compound  space group  case  method  remark  result  expt.
TiPdAu6 intermetallic  C2/m  under uniaxial strain of -2% in the [100] direction  EAM (force field)  -  energy relative to the unstrained cell 1.464 meV/atom; uniaxial stress, positive in tension -1.332 GPa  -
ZnN (zinc nitride)  F-43m  -  vdW-DF3-opt2  -  density of states within about 0.2 eV of the Fermi level 0.765 states/eV per atom; mean Fermi velocity 4.579 10⁵ m/s; shear modulus (Hill average) 22.08 GPa; Young's modulus (Hill average) 63.00 GPa; elastic constant C11 152.6 GPa; elastic constant C12 138.2 GPa  -
Cu3AsTe4  Pmn21  -  PBEsol+D3  -  density of states within about 0.4 eV of the Fermi level 0.484 states/eV per atom  -
ReNiSn  F-43m  on the lattice of MnNiSn  WC  -  density of states within about 0.2 eV of the Fermi level 1.373 states/eV per atom; mean Fermi velocity 2.015 10⁵ m/s; spin polarisation near the Fermi level -39.55 %; largest spin moment on one atom 1.278 μB  -
ordered Hg0.5Zn0.5SiO3  P3m1  -  DFT-PBEsol  -  energy of formation -1.50 eV per atom  -
TiSn2NbSe8  P3m1  -3% biaxial strain in the (0001) plane  r2SCAN+D3(BJ)  -  density of states within about 0.4 eV of the Fermi level 0.261 states/eV per atom; energy relative to the unstrained cell 21.04 meV/atom; mean in-plane stress, positive in tension -4.885 GPa  -
W2Cr3N5 (tungsten chromium nitride)  P-6m2  -  TM  -  density of states within about 0.2 eV of the Fermi level 0.827 states/eV per atom  -
AuCd2SnBi intermetallic  P3m1  -  HSE12s  -  calculated band gap 0.00 eV  -
RuPdSi (ruthenium palladium silicide)  P4/nmm  lattice parameters set to CoPdSi values  DFT-r2SCAN  -  mean distance to the nearest neighbour 2.266 Å; mean distance from the Ru site to its 8 nearest neighbours 2.425 Å  -
RbMgAgTe2 (rubidium magnesium silver telluride)  I-4m2  -  PBEsol+D3(BJ)  -  energy of formation -0.77 eV per atom  -
ScAl6BSb8  P3m1  -  DFT-r2SCAN  -  energy of formation -0.14 eV per atom  -
Ta2Sb2SO  P-1  -  BEEF-vdW  -  density of states within about 0.4 eV of the Fermi level 0.468 states/eV per atom  -
PbH4 (lead hydride)  C2/c  at p = 2 GPa  G0W0+BSE  -  refractive index at 589 nm with excitons 2.048  -
Sr3Cu2Zn2Sb4 (strontium copper zinc antimonide)  P-3m1  -  SOGGA  -  calculated band gap 0.00 eV  -
Mn2Ag2AsS6  C2/m  alternating spin-up and spin-down (001) planes  DFT-HSE06  doubtful: it includes the strain energy of another functional's geometry  energy relative to the ferromagnetic start 4.28 meV per Mn atom  -
MgSc2Fe intermetallic  P4/mmm  (001) plane strained biaxially by -1%  DFT-r2SCAN  -  lowest optical phonon at the zone centre (negative if imaginary) 141.0 cm⁻¹  -
C3H9In  P42/n  at p = 4.5 GPa  HSE06+D3(BJ)  -  lowest optical phonon at the zone centre (negative if imaginary) -136.2 cm⁻¹  -
Pd7Pb  Fm-3m  -  DFT (LDA)  -  density of states within about 0.2 eV of the Fermi level 1.325 states/eV per atom  -
In5GaP3Sb3  Pmm2  on the lattice of In5GaAs3Sb3  DFT-PBEsol  -  reflectance at 589 nm 40.14 %; refractive index at 589 nm 3.860; refractive index at 193 nm 0.842; extinction coefficient at 193 nm 2.062  -
massicot (plumbous oxide)  -  at p = 1 GPa  rev-vdW-DF2  -  volume 18.9 Å³ per atom  PbO (Pbcm) at ambient pressure: volume = 19.30 Å³/atom (diffraction)
Lu2GeTe  I-42d  -  PET-OMat-S (machine-learned potential)  without LO-TO splitting  top optical phonon 196 cm⁻¹  -
CaRh3Ge2 (calcium rhodium germanide)  P6/mmm  uniaxial strain ∥ [0001]: -3%, transverse dimensions constant  DFT-HSE06  -  energy relative to the unstrained cell 15.83 meV/atom; uniaxial stress, positive in tension -10.14 GPa  -
La2Ir3NiP4 (lanthanum iridium nickel phosphide)  P-4m2  -  PBEsol+DMFT  -  largest lasting moment of a d shell in the paramagnet 0.120 μB; largest instantaneous moment of a d shell 0.996 μB; mass enhancement of the quasiparticles 1.097  -
AgSeO2F  P21/m  -  DFT-r2SCAN  -  volume 15.7 Å³ per atom  -